Q: What does GLLB-SC give for Rh2O3(II)-type Ga$_2$O$_3$ (ε$_{biax}$ = -0.5% in the (010) plane)?
A: The calculated band gap is 4.73 eV.
Experiment gives unstrained Ga2O3 (monoclinic, C2/m) a band gap of 4.9 eV.

Q: What does HSE06 hybrid DFT give for La1 Y3 (P$\bar{6}$m2, no. 187)?
A: The calculated band gap is 0.00 eV.

Task: estimate the HSE06 hybrid DFT result for AlNbO4 (F-43m).
Answer: calculated band gap 6.62 eV

Q: What does HISS give for Ba1 F1 Mn1 P1 (P4/nmm, no. 129) (remark: doubtful)?
A: The calculated band gap is 1.01 eV.

Task: estimate the rev-vdW-DF2 result for Ca1 Cl3 Li1 (R3c, no. 161).
Answer: calculated band gap 5.60 eV

Q: What does HSE06 hybrid DFT give for Ba1 Mn1 O6 W1 (P312, no. 149)?
A: The calculated band gap is 3.73 eV.

Q: What does GGA-PBEsol give for cubic perovskite KTaO$_3$?
A: The calculated band gap is 2.08 eV.
When it is measured, the band gap is 3.62 eV (perovskite, cubic, 286 K, second of two analyses, Faraday effect).

Q: What does WC give for Ir1 Si2 (Fm$\bar{3}$m, no. 225)?
A: The calculated band gap is 0.00 eV.

Task: estimate the HSE12s result for Bi2 Se3 (P$\bar{3}$m1, no. 164).
Answer: calculated band gap 0.91 eV
In experiments on Bi2 Se3 (tetradymite, R-3m), the band gap is 0.27 eV (298 K).

Task: estimate the HSE06 hybrid DFT result for Lu5 O12 W1 Y1 (P1, no. 1).
Answer: calculated band gap 4.37 eV

Q: What does DFT-LDA give for SnSi7 (Pmm2) (at 1.5 GPa)?
A: The calculated band gap is 0.17 eV.

Q: What does HSE06 hybrid DFT give for La4 O4 Se3 (Amm2, no. 38) (ε$_{biax}$ = -2.4% in the (010) plane)?
A: The calculated band gap is 1.83 eV.
Experimentally, unstrained La4 O4 Se3 (Amm2) has an optical gap of 1.9 eV (roughly, at an unstated temperature, by diffuse reflectance).

Task: estimate the HISS result for monoclinic GeAs.
Answer: calculated band gap 1.18 eV
In the lab, it shows a band gap of 0.8 eV (monoclinic layered, single crystal, 77 K, scanning tunnelling spectroscopy).

Task: estimate the r2SCAN+rVV10 result for SrCoO2 (P3121).
Answer: calculated band gap 0.16 eV

Task: estimate the HSE06 hybrid DFT result for Ge1 Mg1 N2 (P3m1, no. 156).
Answer: calculated band gap 1.48 eV
In the lab, Ge1 Mg1 N2 (Pna21) shows a band gap of 4.28 eV (film, optical transmittance).

Q: What does HSEsol+SOC give for ordered Y$_2$Hf$_{0.5}$Zr$_{0.5}$N$_3$ (C2/m, no. 12) (ε$_{biax}$ = -2.4% in the (001) plane)?
A: The calculated band gap is 0.00 eV.

Q: What does HSE06 hybrid DFT give for Bi3 O2 Sb1 Te4 (Cm, no. 8)?
A: The calculated band gap is 1.05 eV.

Q: What does DD-RSH-CAM give for In1 S3 Sc1 (P2$_1$/m, no. 11) (+1.5% uniaxial deformation along [010])?
A: The calculated band gap is 3.37 eV.

Q: What does HSE06 hybrid DFT give for In2 Sc1 (P6/mmm, no. 191)?
A: The calculated band gap is 0.00 eV.

Q: What does TM give for ordered Ta$_{0.5}$Nb$_{0.5}$SiC$_2$ (P3m1, no. 156)?
A: The calculated band gap is 0.00 eV.

Q: What does optB88-vdW give for Al1 In2 N3 (Cmc2$_1$, no. 36)?
A: The calculated band gap is 1.14 eV.

Task: estimate the BEEF-vdW result for Mo3 S2 Se4 (P$\bar{3}$m1, no. 164).
Answer: calculated band gap 0.00 eV

Task: estimate the HSE06 hybrid DFT result for Cu2 Ta1 (P6$_3$/mmc, no. 194).
Answer: calculated band gap 0.00 eV

Q: What does GGA-PBEsol give for As2 Ca1 Mg2 O8 (P$\bar{3}$, no. 147) (constrained to the CaMg$_2$P$_2$O$_8$ lattice)?
A: The calculated band gap is 3.96 eV.